Calculated properties

Calculations on MgZr₂RuH₄ (P4/mmm) with GGA-PBEsol yield a V/N of 10.7 Å³ per atom. With r²SCAN+rVV10, we obtain for YIn(BO₃)₂ (R3̄) a V/N of 11.1 Å³ per atom. Calculations on KSr3TaO6 (R-3c) with r²SCAN yield a V/N of 15.3 Å³ per atom. Calculations on RbK₃Br₄ (Pm3̄m) with r²SCAN+rVV10 yield a V/N of 36.4 Å³ per atom. Calculations on AlOI (Pmmn) with r²SCAN+rVV10 yield a V/N of 19.1 Å³ per atom. With r²SCAN, we obtain for Li₅Cd (P6̄2m) a V/N of 19.0 Å³ per atom. With r²SCAN, we obtain for CaAlO(BO₃) (Ccc2) a V/N of 12.9 Å³ per atom. In the lab, it shows a volume of 12.89 Å³/atom (diffraction). Calculations on Ti₄C₃ (C2/m) with r²SCAN yield a V/N of 11.6 Å³ per atom. With r²SCAN+U, we obtain for ZnCo₂O₄ (P2/m) a V/N of 9.5 Å³ per atom. Calculations on Ge₂AsS₂ (C2/m) with r²SCAN+D4 yield a V/N of 24.5 Å³ per atom. With r²SCAN, we obtain for CaMg2Pt (Cmcm) a V/N of 22.7 Å³ per atom. With r²SCAN, we obtain for HfTiO₄ (P2/c) a V/N of 10.5 Å³ per atom.